Computed values

r2SCAN+rVV10 predicts that SSn (P4/nmm, no. 129) has a computed band gap Eg of 0.3 eV. Experiment gives SSn (orthorhombic (GeS-type, Pnma)) a band gap of 1.16 eV (single crystal, 20 K, x-polarised optical absorption).